Calculated properties

TiTaAl2 (Cmmm) was studied in rev-vdW-DF2 (remark: doubtful: it includes the strain energy of another functional's geometry), where its formation energy equals -0.31 eV per atom.

Experiment gives TaPt3 (Pmmn) a volume of 15.39 Å³/atom (diffraction). D022 TaPt$_{3}$ was studied in MACE-MPA-0 (machine-learned potential), where its volume equals 15.9 Å³ per atom.

Within r2SCAN, Nb3W5 (I-4m2) is found to have a lattice constant a of 4.540 Å, a lattice constant c of 12.83 Å, a density of 15.04 g/cm³ and a mean distance to the nearest neighbour of 2.774 Å.

Within r2SCAN, LaTaGe (P4/nmm) (on the lattice of LaZrGe) is found to have a resistivity times mean free path, ρλ (along c) of 45.76 10⁻¹⁶ Ω m².

Mn$_{2}$CoGe (No. 216) was studied in HISS (remark: doubtful: the run may have ended in a false, metastable or unconverged electronic or spin state), where its lowest optical phonon at the zone centre (negative if imaginary) equals 140.4 cm⁻¹.

Within PET-OMat-S (machine-learned potential), YSi2 (P6/mmm) (remark: without LO-TO splitting) is found to have a highest zone-center phonon frequency of 374 cm⁻¹.

Within MACE-MPA-0 (machine-learned potential), Zr$_{2}$PdPt$_{3}$Al$_{2}$ (No. 156) is found to have a volume of 17.4 Å³ per atom.

AgMg$_{2}$AlTe$_{4}$ (No. 121) (at p = 1.5 GPa) was studied in PBEsol (remark: without LO-TO splitting), where its highest zone-center phonon frequency equals 315 cm⁻¹.

GePTe$_{3}$ (No. 148) (+3% (0001) biaxial strain) was studied in rVV10, where its lattice constant a equals 7.299 Å, its density equals 5.088 g/cm³, its mean distance to the nearest neighbour equals 2.642 Å and its strain normal to the (0001) plane equals -3.124 %.

ZrSnO$_{4}$ (No. 19) was studied in r2SCAN, where its density equals 6.804 g/cm³, its mean distance to the nearest neighbour equals 2.074 Å, its lattice constant a equals 5.095 Å, its lattice constant b equals 5.226 Å, its lattice constant c equals 10.04 Å and its mean distance from Zr to its 7 nearest neighbours equals 2.164 Å.

Within HISS, WMoIrCo (No. 47) (+1.2% (001) biaxial strain) is found to have a density of states within about 0.2 eV of the Fermi level of 0.342 states/eV per atom, a mean Fermi velocity of 8.381 10⁵ m/s, an energy relative to the unstrained cell of 7.610 meV/atom and a mean in-plane stress, positive in tension of 7.541 GPa.

Within PBEsol, Ca$_{2}$CdAs$_{2}$ (No. 36) (remark: doubtful) is found to have a mean electronic relative permittivity of 11.06 and a long-wavelength refractive index (mean over directions) of 3.326.